Within r²SCAN0, CsRbCa2F6 (space group Fm-3m, No. 225) is found to have a mean atomic volume of 17.9 Å3/atom.

Experiment gives PbMoO4 (I41/a) a volume of 14.90 Å³/atom (diffraction). wulfenite (PbMoO4) (space group I41/a) was studied in HSE06+D3, where its mean atomic volume equals 14.6 Å3/atom.

Within r2SCAN meta-GGA, DyZnSb2 (space group P4/nmm) is found to have a mean atomic volume of 24.4 Å3/atom.

FeNiAl2 (space group Fm-3m, No. 225) was studied in r2SCAN meta-GGA, where its mean atomic volume equals 11.8 Å3/atom.

Cs2Al2Sb2O7 (space group P-3m1, No. 164) was studied in r2SCAN meta-GGA, where its mean atomic volume equals 19.6 Å3/atom.

Within r²SCAN+rVV10, WNBr3 (space group Pmc2_1, No. 26) is found to have a mean atomic volume of 29.1 Å3/atom.

Ir3PtSi4 (space group Pm, No. 6) was studied in r2SCAN meta-GGA, where its mean atomic volume equals 14.4 Å3/atom.

Within r²SCAN+rVV10, Tl2Hg3Ge2Te8 (space group P222, No. 16) is found to have a mean atomic volume of 33.4 Å3/atom.

Within r2SCAN meta-GGA, LuMn6GaSi5 (space group P4mm) is found to have a mean atomic volume of 13.5 Å3/atom.

Mg3CoNi2 (space group Fd-3m, No. 227) was studied in r2SCAN meta-GGA, where its mean atomic volume equals 15.0 Å3/atom.

GdZnIn (space group P6_3/mmc, No. 194) was studied in r2SCAN meta-GGA, where its mean atomic volume equals 22.9 Å3/atom.

Lu2CoIn (space group Fm-3m, No. 225) was studied in r2SCAN meta-GGA, where its mean atomic volume equals 21.7 Å3/atom.

Co2WCl7 (space group P2/c, No. 13) was studied in r²SCAN+U, where its mean atomic volume equals 27.8 Å3/atom.

Within r2SCAN meta-GGA, NbNiP (space group Pnma, No. 62) is found to have a mean atomic volume of 12.9 Å3/atom.

LaMg2Cu (space group Cmcm, No. 63) was studied in r2SCAN meta-GGA, where its mean atomic volume equals 23.4 Å3/atom.

In the lab, ScN (Fm-3m) shows a volume of 11.46 Å³/atom (diffraction). scandium nitride (ScN) (space group Cmcm, No. 63) was studied in DFT (PBE), where its mean atomic volume equals 13.4 Å3/atom.

Within r²SCAN+rVV10, layered perovskite rubidium lanthanum tantalate is found to have a mean atomic volume of 15.1 Å3/atom.

Ba3CdN (space group Cmcm, No. 63) was studied in r2SCAN meta-GGA, where its mean atomic volume equals 35.2 Å3/atom.

Within r²SCAN+rVV10, GdOsC2 (space group Amm2, No. 38) is found to have a mean atomic volume of 13.9 Å3/atom.

As measured, Ca2PI (R-3m) has a volume of 29.75 Å³/atom (diffraction). Ca2PI (space group R-3m, No. 166) was studied in r2SCAN meta-GGA, where its mean atomic volume equals 29.8 Å3/atom.

Within r2SCAN meta-GGA, Mg2CoH5 (space group I4mm) (no spin) is found to have a mean atomic volume of 8.0 Å3/atom.

Within DFT (PBE), TlCa2I5 (space group Cc, No. 9) is found to have a mean atomic volume of 45.0 Å3/atom.

La2Ni2I (space group P63/mmc) was studied in r²SCAN+rVV10, where its mean atomic volume equals 25.6 Å3/atom.

NaAg4P2 (space group Cmmm) was studied in r²SCAN+rVV10, where its mean atomic volume equals 17.8 Å3/atom.

Within r2SCAN meta-GGA, BaCuZnAs2 (space group Cccm, No. 66) is found to have a mean atomic volume of 21.9 Å3/atom.

Co3Se2S (space group Pmmn, No. 59) was studied in r2SCAN meta-GGA, where its mean atomic volume equals 19.7 Å3/atom.

Ta3Os (space group Fm-3m, No. 225) was studied in r2SCAN meta-GGA, where its mean atomic volume equals 16.7 Å3/atom.

Rb4Fe3Cl12 (space group R-3m) was studied in r²SCAN+U+rVV10, where its mean atomic volume equals 25.1 Å3/atom.

Ta3Cu2Si2 (space group I4/mmm) was studied in DFT (PBE), where its mean atomic volume equals 14.8 Å3/atom.

Experimentally, NaMnO2 (Pmmn) has a volume of 10.84 Å³/atom (diffraction). NaMnO2 (space group Pmmn) was studied in PBE+U, where its mean atomic volume equals 11.4 Å3/atom.

Measurements on SnClF (Pnma) find a volume of 22.59 Å³/atom (diffraction). SnClF (space group Pnma) was studied in r²SCAN+rVV10, where its mean atomic volume equals 20.7 Å3/atom.

Measurements on LaAlO3 (R-3c) find a volume of 10.85 Å³/atom (diffraction). rhombohedral lanthanum aluminate (space group R-3c, No. 167) was studied in HSE06 hybrid DFT, where its mean atomic volume equals 10.8 Å3/atom.